{"compound": "AgCdAlTe3", "space_group": "Cm", "system": "-0.8% biaxial strain in the (001) plane", "method": "HSE", "electron band mass [m0]": 0.13}
{"compound": "In4BaAs2", "space_group": "R-3m", "method": "WC", "average DOS within approximately ±0.2 eV of the Fermi level [states/eV per atom]": 0.469}
{"compound": "Mn2Co3Au3", "space_group": "Pmmm", "system": "on the lattice of Mn2Pd3Au3", "method": "r²SCAN", "magnetization M [μB/atom]": 1.73}
{"compound": "2H-TaS2", "space_group": "P63/mmc", "system": "+1.2% uniaxial strain along [1-100]", "method": "r2SCAN+D3(BJ)", "cell parameter a [Å]": 3.346, "c [Å]": 12.09, "calculated density [g/cm³]": 7.001, "⟨dNN⟩ [Å]": 2.465, "smallest first-neighbour distance of sulfur [Å]": 2.465, "d_max from S to its first coordination shell [Å]": 2.477, "lab value": "unstrained TaS2 (2H, P63/mmc): a = 3.31, c = 12.07 Å; unstrained TaS2 (hexagonal, P63/mmc): density 6.86 g/cm³"}
{"compound": "C2H6Cd", "space_group": "P21/c", "method": "rVV10", "atomic volume [A^3/atom]": 10.3, "lab value": "volume 11.16 Å³/atom (150 K, diffraction)"}
{"compound": "CsNaBr2", "space_group": "P4/nmm", "system": "+1.5% biaxial strain in the (001) plane", "method": "HSE", "electron band mass [m0]": 0.37}
{"compound": "VNiSi", "space_group": "Pnma", "system": "-3% biaxial strain in the (010) plane", "method": "GGA-PBEsol", "calculated VBM–CBM gap [eV]": 0.00}
{"compound": "Na2LiAu3C6", "space_group": "R32", "method": "DSH", "optical absorption threshold at 10 per micron [eV]": 4.338, "R at 589 nm [%]": 11.38, "n(589 nm)": 2.018, "extinction coefficient at 589 nm": 0.000, "n(193 nm)": 2.195, "extinction coefficient at 193 nm": 1.070}
{"compound": "LaCuAg3Si2", "space_group": "Amm2", "method": "PET-OMat-S (machine-learned potential)", "lowest Γ-point phonon frequency excluding acoustic modes (imaginary reported as negative) [1/cm]": 80.76}
{"compound": "K2MgCl2I2", "space_group": "I4/mmm", "method": "optB88-vdW", "calculated VBM–CBM gap [eV]": 3.58}
{"compound": "NbWMo2", "space_group": "Fm-3m", "system": "on the lattice of NbWCr2", "method": "r²SCAN", "⟨dNN⟩ [Å]": 2.637, "average nearest-neighbor distance at the 8-coordinate Mo site [Å]": 2.637}
{"compound": "Y3Si2C2", "space_group": "I4/mmm", "method": "SevenNet-l3i5 (machine-learned potential)", "heat of formation [eV per atom]": -0.49}
{"compound": "TiVPt2Se8", "space_group": "P2/m", "method": "r2SCAN+rVV10", "atomic volume [A^3/atom]": 21.6}
{"compound": "Sn2Ta2O7", "space_group": "C2/m", "system": "+2% biaxial strain in the (001) plane", "method": "HSE", "calculated VBM–CBM gap [eV]": 2.71}
{"compound": "Te2SeSO8", "space_group": "Cm", "system": "+1% uniaxial strain along [010]", "method": "MN15", "calculated minimum direct band gap [eV]": 6.128}
{"compound": "stannite Cu2CdSiTe4", "space_group": "I-42m", "system": "+2.4% biaxial strain in the (110) plane", "method": "HSE", "remark": "doubtful", "electron band mass [m0]": 0.21}
{"compound": "β-Cr2N", "method": "GGA-PBEsol", "atomic volume [A^3/atom]": 9.3, "lab value": "volume 9.97 Å³/atom (diffraction)"}
{"compound": "Hf2ZrN2", "space_group": "R3m", "system": "at 2.5 GPa", "method": "PET-OMat-S (machine-learned potential)", "atomic volume [A^3/atom]": 14.0}
{"compound": "CrCoF6", "space_group": "R-3", "method": "SCAN+rVV10", "magnetization M [μB/atom]": 0.12}
{"compound": "Sr2Zn3Al5", "space_group": "P-4m2", "system": "-3% biaxial strain in the (110) plane", "method": "r2SCAN-L", "remark": "doubtful", "average DOS within approximately ±0.2 eV of the Fermi level [states/eV per atom]": 0.338}
{"compound": "Sc2Ni6B", "space_group": "Fm-3m", "method": "HSE", "atomic volume [A^3/atom]": 11.8}
{"compound": "Ti12CO3N2", "space_group": "Cmm2", "system": "at 7.5 GPa", "method": "r2SCAN+rVV10", "atomic volume [A^3/atom]": 11.9}
{"compound": "LiZrPdIn", "space_group": "P4/nmm", "method": "MACE-MPA-0 (machine-learned potential)", "bulk elastic modulus [GPa]": 68}
{"compound": "Hg5SnSe4Te2", "space_group": "Pmm2", "method": "rMS-RPBEl", "average DOS within approximately ±0.4 eV of the Fermi level [states/eV per atom]": 0.451}